DFT results

Ta2CrB2 in P4/mbm by r²SCAN → formation energy per atom -0.73 eV per atom
O22 Si4 Sr4 Ti5 in C2/m, no. 12 by r2SCANh → formation energy per atom -3.35 eV per atom
B4 Mg1 in Pnma, no. 62 by DFT-LDA → formation energy per atom -0.15 eV per atom; vs experiment: formation enthalpy -73.67 kJ/mol (calorimetry)
Al3 Li1 Rh1 in Cmcm, no. 63 by r2SCAN+rVV10 → formation energy per atom -0.60 eV per atom
Ir1 O6 Sc3 in R$\bar{3}$, no. 148 by r²SCAN → formation energy per atom -3.03 eV per atom
Ca1 Cr3 O14 P4 in P2$_{1}$/c, no. 14 by r2SCAN+U → formation energy per atom -2.50 eV per atom
As1 Ni1 Sb1 in Pmn2$_{1}$, no. 31 by r2SCAN+rVV10 → formation energy per atom -0.24 eV per atom
Cr4 Fe1 Mg1 O8 in F$\bar{4}$3m, no. 216 by r²SCAN → formation energy per atom -2.39 eV per atom